GGA-PBEsol predicts that AuLuSi (P6̄m2) has a square-wire resistivity ρ (w = 8 nm, T = 300 K) of 139.3 μΩ cm.
r2SCAN+rVV10 predicts that NaGe2HO (P-3m1) has a computed band gap Eg of 0.78 eV.
r²SCAN gives Sc2NH (R-3m) a flat-surface absorptance averaged over the solar spectrum of 55 %, a −ε′/ε″ (633 nm) of 0.00 and a reflectance at 633 nm of 28 %.
When LuSF (R-3m) is measured, the volume is 18.72 Å³/atom (diffraction). r²SCAN predicts that LuSF (P4/nmm) has an average volume per atom of 15.4 Å^3/atom.
r²SCAN predicts that Ni₂AcSb₂ (P4/nmm) has a ρ of 9.20 g cm⁻³, an E_hull (compound itself excluded from the hull) of 3 meV atom⁻¹, a cohesive energy of 4.27 eV atom⁻¹ and a DOS at the Fermi level of 0.44 per eV per atom.
When Pb3O5C (Pnma) is measured, the volume is 16.12 Å³/atom (diffraction). r2SCAN+rVV10 predicts that Pb₃O₅C (P2₁/m) has an average volume per atom of 16.8 Å^3/atom.
r2SCAN+rVV10 predicts that GaCdSbS₄ (I4̄) (remark: without LO-TO splitting) has a highest-frequency Γ mode without LO–TO splitting of 353 cm-1.
r2SCAN+rVV10 predicts that BiSF (P2₁2₁2₁) has a formation energy from the elements of -1.38 eV atom⁻¹.
DD-r2SCANH with spin-orbit coupling predicts that Hg₂GeO₄ (Fddd) has a lowest direct band-to-band transition energy minus band gap in DD-r2SCANH of 0.10 eV.
r²SCAN gives RuBiTe (P2₁/c) a formation energy from the elements of -0.22 eV atom⁻¹.
r²SCAN predicts that Pd₂Li₃H (P3̄m1) has a ρ of 5.49 g cm⁻³, an E_hull (compound itself excluded from the hull) of 14 meV atom⁻¹, a cohesive energy of 2.96 eV atom⁻¹ and a DOS at the Fermi level of 0.18 per eV per atom.
a fit to the RPA's screening (on r2SCAN's bands) predicts that CdCs₂H₄ (I4/mmm) has a screening parameter μ of 1.18 Å⁻¹.